Calculated properties

Crystal, Space group, Method, Bulk modulus B [GPa], experiment
Bi₂ZnB₂O₇, Pba2, r2SCANh, 104, -
cubic CsPbCl3, Pm-3m, MS2, 25, "bulk modulus = 20.5 GPa (cubic perovskite, 323 K, adiabatic, from single-crystal constants, pulse ultrasonic elastic constants)"
Na3Li(SO4)2·6H2O, R3c, rVV10, 36, -
zinc-blende AlP, -, r2SCANh, 92, bulk modulus = 95 GPa
NaNO2, Imm2, rev-vdW-DF2, 28, "bulk modulus = 21.9 GPa (single crystal, diamond-anvil single-crystal XRD)"
gamma-Ge₃N₄, -, LDA, 249, "bulk modulus = 295 GPa (powder, high-pressure equation of state)"
zircon-type CeVO₄, -, LDA, 137, "bulk modulus = 112 GPa (powder, high-pressure XRD)"
delta-AlO(OH), Pmn2₁, r2SCAN+rVV10, 180, "bulk modulus = 152 GPa (powder, static compression)"
B2 TlCl, -, HSE06, 23, bulk modulus = 23.8 GPa
CaF₂, Fm-3m, "r2SCAN, Reuss's bound at 300 K", 83, "bulk modulus = 81 GPa (fluorite, isothermal, zero pressure)"
C11b MoSi₂, -, HSE06+D3, 252, bulk modulus = 210 GPa
Li₂GeO₃, Cmc2₁, LDA, 81, -
rutile NiF₂, -, HSEsol, 131, "bulk modulus = 119.7 GPa (single crystal, Voigt-Reuss-Hill average of measured single-crystal constants)"
rutile GeO₂, -, HSE06+D3, 268, "bulk modulus = 259 GPa (single crystal, ultrasonics)"
C15 YAl₂, -, SCAN, 84, bulk modulus = 80 GPa
Ca₃Al₂Si₃O₁₂, Ia-3d, MS2, 169, bulk modulus = 167 GPa (isothermal)
chalcopyrite ZnGeP₂, -, "vdW-DF-cx, under hydrostatic pressure", 82, bulk modulus = 79 GPa (energy-dispersive x-ray diffraction in a diamond anvil cell)
α-As2Te3, C2/m, PBEsol, 31, "bulk modulus = 24 GPa (powder, high-pressure X-ray diffraction)"
KCN, Pmmn, rVV10, 20, "KCN (cubic, Fm-3m): bulk modulus = 14.3 GPa (single crystal, 298 K, derived from single-crystal elastic constants)"
tephroite (Mn₂SiO₄), -, HSE06, 126, bulk modulus = 128.8 GPa (ultrasonic resonance)
CoF2, P42/mnm, PBEsol, 117, bulk modulus = 102 GPa
calcite-type CdCO₃, -, r2SCAN+rVV10, 111, bulk modulus = 97 GPa
orthorhombic OsB₂, -, PBE0, 341, bulk modulus = 343 GPa (equation of state)
AlB2-type CrB2, P6/mmm, r2SCAN+D4, 235, "bulk modulus = 240.2 GPa (single crystal, 300 K, rectangular parallelepiped resonance)"
fcc Au, -, MS2, 177, bulk modulus = 171 GPa (isothermal)
eulytine (Bi₄Si₃O₁₂), -, r2SCAN+D4, 70, -
HfB₂O₅, P2₁/c, HSE06, 240, "bulk modulus = 223 GPa (single crystal, synchrotron single-crystal X-ray diffraction in a diamond anvil cell)"
YbTe, Fm-3m, vdW-DF-cx, 46, bulk modulus = 46 GPa (298 K)
hexagonal close-packed Zn, -, "r2SCAN, Reuss's bound, as under hydrostatic pressure", 56, "bulk modulus = 59.8 GPa (hcp, isothermal)"
hcp Re, P6₃/mmc, B3LYP, 364, bulk modulus = 370 GPa
Zr₂InC MAX phase, -, "PET-MAD, Reuss's bound at 300 K, on a structure that the potential relaxed and DFT didn't", 107, bulk modulus = 127 GPa (MAX phase)
K₂Mg(CO₃)₂, R-3m, B3LYP, 54, "bulk modulus = 57 GPa (single crystal, synchrotron single-crystal XRD in a diamond-anvil cell)"